Calculated properties

| crystal | space group | system | theory | remark | result | lab value |
|---|---|---|---|---|---|---|
| WS2 | - | sheet, +1.5% uniaxial strain in its plane, at right angles to a shortest lattice vector | GFN1-xTB (tight binding) | - | calculated E<sub>g</sub> 0.0 eV | - |
| Ti<sub>3</sub>Hf<sub>2</sub>C<sub>2</sub>N<sub>3</sub> | Cm, monoclinic | - | SevenNet-0 (machine-learned potential) | - | G<sub>Hill</sub> 131.1 GPa; E<sub>VRH</sub> 336.5 GPa | - |
| sodium niobate | R3m, rhombohedral | - | DFT-r2SCAN | doubtful | directional harmonic mean hole mass ⟨1/m<sub>h</sub>*⟩⁻¹ 1.634 m_0 | - |
| WMoTiSi<sub>3</sub> | Amm2, orthorhombic | - | MACE-MPA-0 (machine-learned potential) | - | formation energy -0.3 eV atom⁻¹ | - |
| InPb<sub>2</sub>N | P6<sub>3</sub>/mmc, hexagonal | - | DFT-PBE | - | electronic DOS in a window of about ±0.2 eV centered on the Fermi energy 0.451 states/eV per atom | - |
| InGaN2 | P3m1 | - | revPBE+D3(BJ) | doubtful: the gap is so narrow that the bands may be inverted | directional harmonic mean hole mass ⟨1/m<sub>h</sub>*⟩⁻¹ 0.120 m_0 | - |
| Cu<sub>2</sub>InGaS<sub>4</sub> | I-4, tetragonal | - | DFT (LDA) | - | calculated E<sub>g</sub> 0.3 eV | - |
| β-magnesium arsenide | P-3m1, trigonal | +2% biaxial (10-10) strain at constant perpendicular cell length | DFT-PBEsol | - | CBM effective mass 0.07 m_0 | - |
| Sr<sub>2</sub>PbNbO<sub>6</sub> | P4/mmm, tetragonal | - | DFT (LDA) | - | density 6.522 g/cm^3; average nearest-neighbor distance 2.174 Å; lattice constant a 5.941 Å; cell parameter along the c axis 4.122 Å; average nearest-neighbor distance at the 6-coordinate Pb site 2.199 Å | - |
| MnSiSb<sub>2</sub> | P3m1, trigonal | +3% equibiaxial strain in (0001) | DFT (LDA) | - | electronic DOS in a window of about ±0.2 eV centered on the Fermi energy 0.576 states/eV per atom; Fermi velocity averaged over the Fermi surface 3.666 10⁵ m/s; spin polarisation of the electronic states near the Fermi level -37.46 %; maximum local spin moment 3.223 μ_B; E<sub>strain</sub> 8.578 meV per atom; average in-plane normal stress (+ tensile, − compressive) 1.735 GPa | - |
| Cu2AgAl | Fm-3m | - | EAM (force field) | - | min. optical phonon freq. at Γ (imag. as negative) 143.4 cm^-1 | - |
| KNaH2O2 | Pm | - | DFT-PBEsol | - | density 2.022 g/cm^3; average nearest-neighbor distance 1.461 Å; lattice constant a 3.875 Å; lattice parameter b 3.833 Å; cell parameter along the c axis 5.527 Å; β angle of the conventional unit cell 106.0 deg | - |
| HfTa3NbC5 | Imm2 | +1.5% biaxial strain in the (001) plane, other dimensions held | DFT-PBE | - | average nearest-neighbor distance 2.260 Å; d<sub>min</sub>(Nb–first shell) 2.266 Å; maximum distance from Nb to its first-shell neighbors 2.289 Å | - |
| WHfS<sub>2</sub>Te<sub>2</sub> | P3m1, trigonal | in the WMoS<sub>2</sub>Te<sub>2</sub> lattice | rev-vdW-DF2 | - | electronic DOS in a window of about ±0.2 eV centered on the Fermi energy 0.538 states/eV per atom | - |
| NbWS<sub>4</sub> | P-6m2, hexagonal | - | PBE+D3(BJ) | - | formation energy -1.0 eV atom⁻¹ | - |
| matlockite-type lanthanum oxychloride | - | - | DFT-PBE | - | calculated E<sub>g</sub> 4.1 eV | - |
| Mg<sub>2</sub>CrB<sub>6</sub> | P6/mmm, hexagonal | - | WC | - | net spin moment 0.2 Bohr magnetons per atom | - |
| Hf<sub>4</sub>AuCuAl<sub>6</sub> | C2/m, monoclinic | - | MACE-MPA-0 (machine-learned potential) | - | min. optical phonon freq. at Γ (imag. as negative) 65.92 cm^-1 | - |
| CoRu2Cu | P-6m2 | - | DFT-PBEsol | - | electronic DOS in a window of about ±0.2 eV centered on the Fermi energy 0.932 states/eV per atom; Fermi velocity averaged over the Fermi surface 3.883 10⁵ m/s; spin polarisation of the electronic states near the Fermi level 15.44 %; maximum local spin moment 1.364 μ_B | - |
| tetragonal perovskite BTO | - | +0.8% equibiaxial strain in (100) | PET-OMAD-S (machine-learned potential) | without LO-TO splitting | highest Γ-point phonon frequency 531 cm^-1 | unstrained BaTiO3 (P4mm): highest zone-centre phonon = 515 cm⁻¹ (single crystal, Raman) |
| PbO | Pmn21 | +1.6% biaxial strain in the (010) plane | DFT (LDA) | doubtful | volume per atom 18 Å^3/atom | unstrained PbO (P4/nmm): volume = 19.83 Å³/atom (295 K, diffraction) |
| beta-zirconium | - | - | DFT-PBEsol | - | electronic DOS in a window of about ±0.2 eV centered on the Fermi energy 1.679 states/eV per atom; Fermi velocity averaged over the Fermi surface 4.245 10⁵ m/s; relative energy E<sub>rel</sub> (reference: P6/mmm structure) 78.00 meV per atom | - |
| neodymium cuprate | I4/mmm, tetragonal | -1.5% equibiaxial strain in (001) | DFT-HSE06 | - | net spin moment 0.8 Bohr magnetons per atom | - |
| NbTiSiGe | Pmmm, orthorhombic | under 5 GPa | DFT-PBE | - | electronic DOS in a window of about ±0.2 eV centered on the Fermi energy 0.593 states/eV per atom; Fermi velocity averaged over the Fermi surface 4.659 10⁵ m/s | - |